When the (11-20) face of Ni4Be5Si2 (space group P-3m1) (non-spin-polarized) is calculated with DFT-PBEsol, the work function is 5.09 eV. We ran r2SCAN+rVV10 on Hf2B3 (space group Cmcm) and found that its shear modulus is 217 GPa and its Young's modulus is 497 GPa. We ran r2SCAN+rVV10 on the (10-12) surface of AcCdIn (space group P63mc) and found that its surface energy is 0.99 J/m2. We ran r2SCAN+rVV10 on the (001) face of K5Ge2Se5 (space group P-1) and found that its ionization energy is 3.81 eV. When rock salt lanthanum monophosphide (temperature: 900, bands: hse06, carriers: electrons, doping: 19) is calculated with AMSET without the carriers' screening of phonons (r2SCAN's bands fitted to HSE06's, with spin-orbit coupling), the mobility of electrons at 900 K by AMSET is 77 cm²/(V s), the mobility of electrons at 900 K by AMSET along the second-best axis is 77 cm²/(V s), the share of polar phonons in the pure crystal's scattering of electrons at 900 K is 94 %, the rate at which polar phonons scatter electrons in the pure crystal at 900 K is 107.0 per ps, the mobility with 10¹⁹ electrons per cm³ at 900 K by AMSET is 76 cm²/(V s) and the conductivity with 10¹⁹ electrons per cm³ at 900 K by AMSET is 503 S/cm. We ran r2SCAN+rVV10 on Ga2GeTe (space group I-42d) and found that its volume is 26.1 Å³/atom. When Sr3Pd2Cu4As6 (space group I-4m2) is calculated with DFT (r2SCAN), the formation energy is -0.68 eV/atom. When Cs2InAlSe4 (space group C2/c) is calculated with DFT (r2SCAN), the shear modulus is 12 GPa and the Young's modulus is 30 GPa. When boron nitride (space group P4_2/mmc) is calculated with DFT (r2SCAN), the density is 1.91 g/cm³, the cohesive energy is 5.46 eV/atom and the states at Fermi level is 0.269 per eV per atom. Measurements on BN (cubic, F-43m) find a density of 3.48 g/cm³ (theoretical full density). Measurements on BN (phase not stated) find a cohesive energy of 1286.9 kJ/mol (atomization enthalpy at 298 K). We ran hybrid DFT (HSE06) on TiSnO3 (space group I4/m) and found that its calculated band gap is 2.32 eV. As measured, TiSnO3 (R-3) has a band gap of 1.82 eV (powder, diffuse reflectance). When BiAsO3 (space group P-1) is calculated with DFT (r2SCAN), the electronic permittivity by r2SCAN is 5.09. We ran DFT (r2SCAN) on Ag4ZnP12 (space group P2_1) and found that its net magnetic moment is 0.00 μB/atom. We ran DFT (r2SCAN) on CoMoN2 (space group P6_3/mmc) and found that its shear modulus is 145 GPa and its Young's modulus is 370 GPa. We ran DFT (r2SCAN) on Mn4Fe8GeSi3 (space group R-3m) and found that its shear modulus is 130 GPa and its Young's modulus is 324 GPa. When the (102) face of MnFeGe2 (space group P2_1) is calculated with DFT (r2SCAN), the work function is 4.35 eV. When CsPrZnSeS2 (space group Cmcm) is calculated with r2SCAN+rVV10 (remark: 4f moments left out), the net magnetic moment is 0.00 μB/atom.